Calculated properties

We ran DFT (LDA) on a sheet of Sn2SiGeSe8 (+2.4% biaxial strain in its plane) and found that its computed E_g is 0.21 eV.
We ran DFT-PBE on monoclinic Zn₂SeTe [#6] (-2.25% biaxial strain in (001), no Poisson relaxation) and found that its computed E_g is 1.28 eV. As measured, unstrained ZnSe0.5Te0.5 (alloy, F-43m) has a band gap of 2.12 eV.
When trigonal Cu₂GeHfO₄ [#164] is calculated with DFT-r2SCAN, the formation enthalpy is -1.42 eV/atom.
We ran PW91 on GaBP2 [P3m1] (-1% biaxial strain in the (0001) plane) and found that its strain energy per atom is 2.522 meV per atom and its direction-averaged in-plane stress σ_ip (positive for tension) is -2.458 GPa.
When CuAu-I-type Ga₂SbAs ((001) in-plane biaxial strain of -0.5%) is calculated with r²SCAN+SOC, the V/N is 25.6 Å3/atom.
When In2Ga2As3Sb [R3m] (+0.75% uniaxial strain along [0001]) is calculated with rev-vdW-DF2, the computed E_g is 0.00 eV.
When MoN2 [P63/mmc] is calculated with DFT-r2SCAN, the G_H is 216.7 GPa, the E_Hill is 539.0 GPa, the C11 is 545.8 GPa, the C12 is 191.8 GPa and the C13 is 196.6 GPa.
We ran DFT-PBE on cubic Cs₃AlF₆ (uniaxially strained by -1% along [111]) and found that its strain energy per atom is 0.026 meV per atom and its σ (uniaxial, tension positive) is -0.148 GPa.
We ran mBJ on orthorhombic GeSiO₄ [#65] ((001) in-plane biaxial strain of -1.5%) and found that its computed smallest direct gap is 4.469 eV.
We ran rSCAN on tetragonal Ba₂TaOsO₆ [#123] (remark: doubtful) and found that its net magnetization is 0.12 μ_B/atom.
When In4AlBP6 [P3m1] is calculated with r²SCAN0, the computed smallest direct gap is 0.972 eV.
We ran DFT-PBE on VNbO5 [Pm] (-0.8% biaxial strain in the (001) plane) and found that its CBM effective mass is 0.98 mₑ.
We ran DFT-r2SCAN on orthorhombic Ba₂SrTi₃O₉ [#65] (at a pressure of 4 GPa) and found that its computed E_g is 2.25 eV.
We ran HSE06@PBE on rhombohedral GaAlAsSb [#160] (uniaxially strained by +0.5% along [0001]) and found that its computed smallest direct gap is 1.023 eV.
When monoclinic Ru₂IrNi [#10] (at a pressure of 20 GPa) is calculated with LAK, the density of electronic states g(E) within roughly 0.2 eV on either side of the Fermi level is 1.093 states/eV per atom and the avg. Fermi velocity v_F is 4.283 10⁵ m/s.
We ran PET-OMAD-S (machine-learned potential) on monoclinic In₇AlN₈ [#6] and found that its V/N is 14.8 Å3/atom.
We ran DFT-PBE on rhombohedral Pd₃Cu₃Sn₂ [#166] (in the unit cell of Co₃Cu₃Sn₂) and found that its computed E_g is 0.00 eV.
We ran DFT-PBE on rhombohedral InGaO₃ [#167] and found that its V/N is 11.2 Å3/atom. Experiment gives InGaO3 (P63/mmc) a volume of 11.42 Å³/atom (diffraction).
When cubic TiS₂ [#227] (at a pressure of 6 GPa) is calculated with PET-OMAD-S (machine-learned potential), the V/N is 16.8 Å3/atom. In experiments on TiS2 (C2/m) at ambient pressure, the volume is 39.12 Å³/atom (diffraction).
We ran DFT-PBEsol on a 2D sheet of In₄AlGaS₆ and found that its formation enthalpy is -0.60 eV/atom.
We ran DFT (LDA) on wurtzite GaSb [P63mc] and found that its V/N is 27.8 Å3/atom.
When tetragonal Cs₄TiSnCl₁₂ [#123] (at a pressure of 0.5 GPa) is calculated with DFT (LDA), the CBM effective mass is 2.42 mₑ.
We ran RPBE on tetragonal HgBa₂CuO₄ [#123] (remark: doubtful: it includes the strain energy of another functional's geometry) and found that its formation enthalpy is -1.60 eV/atom.
When trigonal W₂MoN₃ [#156] is calculated with DFT-PBE, the lattice parameter a is 2.932 angstrom, the unit-cell edge length c is 19.16 angstrom, the calculated density is 11.77 g/cm³ and the mean distance to the closest neighbouring atom is 1.997 angstrom.
When Ga3P2As [Cm] (Imm2 order) is calculated with DFT-PBEsol, the V/N is 20.9 Å3/atom.
We ran DFT-PBE on orthorhombic GeTiO₄ [#65] (in the unit cell of GeSiO₄) and found that its computed E_g is 1.48 eV.
We ran DFT-PBEsol on α-CsPbBr₃ (uniaxially strained by -0.8% along [111]) and found that its hole conductivity effective mass (directional harmonic mean) is 0.132 mₑ, its strain energy per atom is 0.097 meV per atom and its σ (uniaxial, tension positive) is -0.092 GPa. When unstrained CsPbBr3 (Pnma) is measured, the hole mass is 0.24 m_e (single crystal, angle-resolved photoelectron spectroscopy).
We ran PBEsol+D3 on rhombohedral Mg₄Zn₃O₇ [#160] (at a pressure of 8 GPa) and found that its hole conductivity effective mass (directional harmonic mean) is 1.216 mₑ.
We ran CHGNet 0.3.0 (machine-learned potential) on monoclinic AuCu₃Sn₄ [#12] and found that its V/N is 20.4 Å3/atom.
When tetragonal TaVCN [#123] is calculated with DFT-PBE, the V/N is 10.1 Å3/atom.
We ran PET-MAD-S 1.6 (machine-learned potential) on Be2Zn3SeTe4 [Imm2] (remark: without LO-TO splitting) and found that its top zone-centre optical mode is 482 cm^-1.
We ran DFT-r2SCAN on TaNb3S8 [P-6m2] (remark: doubtful) and found that its density of electronic states g(E) within roughly 0.4 eV on either side of the Fermi level is 0.641 states/eV per atom.